DFT results

PBEsol run on KHS (space group R3m), (11-20) surface, 9.8 Å film (remark: doubtful: this method may have relaxed the cell to another structure than the given one) finished: VBM depth below vacuum = 4.83 eV
MS0 run on Bi3InTe6 (space group Cm), Bi-site Ge (site 3 of 3), substitution level 1/9 (remark: doubtful: it includes the strain energy of another functional's geometry) finished: substitution energy E_sub = 0.79 eV
BLYP run on YCrO4 (space group I41/amd), (110) surface, 5.0 Å film finished: VBM depth below vacuum = 4.65 eV
HSE06 run on Pt4Cu3Al (space group C2/m), (100) surface, 5.9 Å film finished: calculated energy gap = 0.00 eV
optB88-vdW run on La3Tl4Sn2 (space group C2/m) (remark: doubtful: it includes the strain energy of another functional's geometry) finished: formation energy per atom = -0.44 eV per atom
DD-r2SCANH run on CoC4N2H8O4 (space group C2/m) finished: calculated width of the largest electronic gap close to EF = 5.209 eV, calculated electronic gap between occupied and empty levels = 5.209 eV, max. atomic spin moment ms = 2.756 μB
PBEsol run on YZrBi (space group P4/nmm) finished: density of states within about 0.2 eV of the Fermi energy = 0.888 states/eV per atom
HSE06 run on CoNiZnGe (space group F-43m), (110) slab, thickness t = 6.0 Å finished: work function φ = 4.85 eV
r²SCAN run on RhCoCuAl3 (space group Amm2), (010) slab, thickness t = 8.3 Å finished: work function φ = 4.79 eV
r²SCAN run on Mg3Y3CuZnAl (space group P-6), Y-site Sc, substitution level 1/9 finished: density of states within about 0.4 eV of the Fermi energy = 0.679 states/eV per atom
LDA run on Nb3Hg2 (space group I4/mmm) finished: density of states within about 0.4 eV of the Fermi energy = 0.670 states/eV per atom
PBEsol+D3(BJ) run on K2MgSnTe4 (space group I-42m), (100) slab, thickness t = 17.1 Å finished: EA = 4.32 eV
MS-PBEl run on Sr3Mg2 (space group P4/mmm), (110) slab, thickness t = 11.8 Å finished: density of states within about 0.2 eV of the Fermi energy = 1.048 states/eV per atom
HSE06 run on ordered In0.1Ga0.5Al0.4P0.6Sb0.4 (space group C2) finished: calculated energy gap = 1.42 eV
PET-MAD-S 1.6 (machine-learned potential) run on Ta2Au (space group P4/nmm) finished: volume per atom = 17.7 Å3/atom
r²SCAN run on Ti5In3 (space group Cmmm) finished: a = 8.429 Å, b lattice parameter = 8.509 Å, c-axis lattice parameter = 4.145 Å
r²SCAN run on ScPt2Zn3 (space group P6/mmm), Sc-site Ti, substitution level 1/6 finished: density of states within about 0.4 eV of the Fermi energy = 0.453 states/eV per atom, spin polarization near EF = -3.32 %, max. atomic spin moment ms = 0.803 μB
optB88-vdW run on hafnium trisulfide (space group P2_1/m), S-site Ni (site 3 of 3), x_Ni = 4.17% finished: calculated width of the largest electronic gap close to EF = 0.789 eV, calculated electronic gap between occupied and empty levels = 0.789 eV [observed: undoped HfS3 (monoclinic P2_1/m, P21/m): band gap 2.45 eV (single crystal, UV-VIS absorption)]
r²SCAN run on Pt3Cu2 (space group P4/m) finished: density of states within about 0.2 eV of the Fermi energy = 0.934 states/eV per atom
BEEF-vdW run on Pd5Zn2Al (space group I4/mmm) (remark: doubtful: it includes the strain energy of another functional's geometry) finished: formation energy per atom = -0.55 eV per atom
PBEsol run on Mn3Co8Si5 (space group Pm-3m), Fe substituting for Mn, 1 in 6 (remark: doubtful: the average over energy may be far from the value at the Fermi level itself, and can even change the other way) finished: density of states within about 0.4 eV of the Fermi energy = 0.524 states/eV per atom, spin polarization near EF = -14.94 %
HSE06 run on Ru2AuAl3, (110)-oriented film, film thickness ~11 Å, plane indexed on the ordered lattice (remark: doubtful) finished: work function φ = 4.79 eV
PBEsol run on Al2C (space group P6_3/mmc) finished: density of states within about 0.4 eV of the Fermi energy = 0.059 states/eV per atom
r2SCAN+D3(BJ) run on VOF2 (space group P21/c), As substituting for O, 1 in 8 finished: calculated electronic gap between occupied and empty levels = 0.034 eV